At the MS-PBEl level, Sn$_3$Hg$_3$S$_2$Te$_4$ (Pm, No. 6) shows a density of states within about 0.4 eV of the Fermi energy of 0.290 states/eV per atom.
At the r2SCAN+rVV10 level, CO$_2$-I (remark: doubtful: it includes the strain energy of another functional's geometry) shows a formation energy of -1.4 eV atom⁻¹.
At the r2SCAN level, PbHg2S3 (Cc) shows a hole eff. mass (directional harmonic avg.) of 0.978 mₑ and a median optical transition energy of 4.243 eV.
At the r2SCAN level, Ti$_3$NiTe$_6$ (R$\bar{3}$, No. 148) shows a density of states within about 0.2 eV of the Fermi energy of 0.560 states/eV per atom, a G$_H$ of 32.62 GPa, an E$_{Hill}$ of 81.23 GPa, a stiffness matrix element C11 of 100.7 GPa, a stiffness matrix element C12 of 28.00 GPa and a stiffness matrix element C13 of 33.59 GPa.
At the LDA level, NiCoSe$_3$ (Cmc2$_1$, No. 36) shows a density of states within about 0.2 eV of the Fermi energy of 0.743 states/eV per atom.
According to HSE06, K$_2$InBiCl$_6$ (R3, No. 146) has a calculated minimum vertical band gap of 3.288 eV.
According to HSE06+D3, Se$_2$S (P2$_1$, No. 4) (-2.4% biaxial strain in the (001) plane) has a largest Se–ligand distance in the first coordination shell of 2.350 Å and a (001) out-of-plane strain of 0.305 %.
According to r2SCAN, CsKHgPb (Ama2, No. 40) has a mean atomic volume of 44 A^3/atom.
According to HSE12+SOC, MgY (Pm-3m) (on the lattice of MgLa) has a calculated energy band gap of 0.0 eV.
At the rMS-RPBEl level, Cu3Au-type TiPt$_3$ (+0.5% uniaxial strain along [001]) shows a Fermi velocity averaged over the Fermi surface of 2.867 10⁵ m/s, a total energy per atom referenced to zero strain of 0.255 meV per atom and a uniaxial normal stress (compression negative) of 1.222 GPa.
According to GLLB-SC, C$_6$H$_2$F$_4$O$_2$ (P2$_1$/c, No. 14) (+2% biaxial strain in the (010) plane) has a calculated energy band gap of 5.2 eV.
At the PBEsol level, Co$_2$CuIn$_2$ (I4/mmm, No. 139) shows a spin polarisation of the electronic states near the Fermi level of -64.59 % and a max. atomic spin moment m$_s$ of 1.494 μB.
According to r2SCAN+SOC, BaMg$_2$Si$_2$O$_7$ (C2/c, No. 15) (+1.5% biaxial strain in the (001) plane) has a calculated minimum vertical band gap of 5.419 eV.
According to AM05, SrPtTl$_6$ (P4/mmm, No. 123) has a calculated energy band gap of 0.0 eV.
At the r2SCAN+SOC level, YAu$_2$Al$_2$ (I4/mmm, No. 139) shows a formation energy of -0.8 eV atom⁻¹.
According to rMS-RPBEl, TiB3 (R-3m) has a calculated energy band gap of 0.0 eV.
At the LDA level, BaTiRuO$_6$ (P$\bar{3}$1m, No. 162) (at 4.5 GPa) shows a density of states within about 0.4 eV of the Fermi energy of 0.713 states/eV per atom.
At the HSE06+D3(BJ) level, CH6F6N3As (R-3m) (remark: without LO-TO splitting) shows an ω$_{max}$(Γ) of 3727 cm⁻¹.
According to GFN1-xTB (tight binding), In$_4$AlN$_5$ (Cm, No. 8) (-1% biaxial strain in the (001) plane) has a mean atomic volume of 16 A^3/atom.
At the r2SCAN level, Co3Si (Cmcm) shows a total magnetic moment per atom of 0.8 μB per atom.
At the PBEsol level, BeCd$_5$Te$_6$ (P3m1, No. 156) shows a stiffness matrix element C33 of 84.75 GPa, a stiffness matrix element C44 of 13.02 GPa, a Poisson's ratio ν$_H$ in the Hill approximation of 0.345, a polycrystalline longitudinal sound velocity of 3.313 km s⁻¹, a polycrystalline shear wave velocity of 1.612 km s⁻¹ and an elastic-constant Debye temperature T$_D$ of 170.0 K.
At the r2SCAN level, V$_6$Ga$_2$C (P4/mmm, No. 123) shows a K$_0$ of 197 GPa.
According to r2SCAN, SnSc$_2$Se$_2$Te$_2$ (P1, No. 1) has a relative energy vs. Imm2 ordering of 9.916 meV per atom.
At the mBJ level, Ca$_4$Hf$_3$O$_{10}$ (I4/mmm, No. 139) shows a calculated minimum vertical band gap of 5.322 eV.
According to r2SCAN+rVV10, C$_{12}$H$_4$At$_4$Se$_2$S$_4$ (P$\bar{1}$, No. 2) has a crystal density of 4.456 g cm⁻³, an average nearest-neighbor distance ⟨d$_{NN}$⟩ of 1.512 Å, a length of lattice vector a of 7.459 Å, a b-axis length of 8.521 Å, a c lattice constant of 8.998 Å and a first-shell ⟨d⟩ at the At site of 2.216 Å.
According to PBEsol, Zr$_3$SiP (Cmcm, No. 63) has a mean atomic volume of 19 A^3/atom.
At the HSE06+D3(BJ) level, C5H4N2O3S2 (P-1) shows a calculated minimum vertical band gap of 3.322 eV.
At the PBEsol level, vacancy-ordered double perovskite rubidium hexachloroplatinate(IV) (Fm$\bar{3}$m) (-0.5% (001) biaxial strain) shows a total energy per atom referenced to zero strain of 0.099 meV per atom and a ⟨σ$_∥$⟩ (tension positive) of -0.119 GPa.
According to PBEsol, SrCrF$_6$ (R$\bar{3}$m, No. 166) has a crystal density of 4.251 g cm⁻³, an average nearest-neighbor distance ⟨d$_{NN}$⟩ of 1.926 Å, a length of lattice vector a of 7.100 Å, a c lattice constant of 6.806 Å and an average distance from the Cr site to its 6 nearest neighbors of 1.824 Å. As measured, it has a = 7.109, c = 6.863 Å (diffraction).
According to PBEsol, Cr$_5$Te$_4$ (I4/m, No. 87) (on the lattice of Ti5Te4) (remark: doubtful) has a density of states within about 0.2 eV of the Fermi energy of 0.914 states/eV per atom, a spin polarisation of the electronic states near the Fermi level of -24.00 % and a max. atomic spin moment m$_s$ of 2.474 μB.
According to PBEsol, Ru3RhCo6 (P3m1) (+4.5% uniaxial strain along [1-100]) has a density of states within about 0.2 eV of the Fermi energy of 1.098 states/eV per atom, a spin polarisation of the electronic states near the Fermi level of -10.75 %, a max. atomic spin moment m$_s$ of 1.686 μB, a total energy per atom referenced to zero strain of 32.95 meV per atom and a uniaxial normal stress (compression negative) of 15.17 GPa.
At the r2SCAN level, CuO$_2$F (C222$_1$, No. 20) (on the lattice of AuO2F) shows a calculated energy band gap of 0.5 eV.